When In3GaSb4 in #215 is calculated with r2SCAN+rVV10, the formation energy from the elements is 0.01 eV/atom.
When Zn5Se4S in #160 is calculated with r2SCAN+rVV10, the formation energy from the elements is -0.85 eV/atom.
When Nb2BN in #63 is calculated with r²SCAN, the formation energy from the elements is -1.06 eV/atom.
We ran r²SCAN on Fe2Co3Si in Cmmm and found that its formation energy from the elements is -0.31 eV/atom.
When neodymium oxyselenide in #164 is calculated with HSE06+D3, the formation energy from the elements is -3.26 eV/atom.
We ran GGA-PBEsol on LiCa3Ga3 in C2/m and found that its formation energy from the elements is -0.39 eV/atom.
We ran r2SCAN+rVV10 on indium(II) telluride in #221 and found that its formation energy from the elements is -0.12 eV/atom. Experiment gives InTe (I4/mcm) a formation enthalpy of -71.2 kJ/mol, or -0.369 eV/atom (298.15 K, direct synthesis in a calorimetric bomb).
When Ba5Nb4O15 in #164 is calculated with r2SCANh, the formation energy from the elements is -3.22 eV/atom.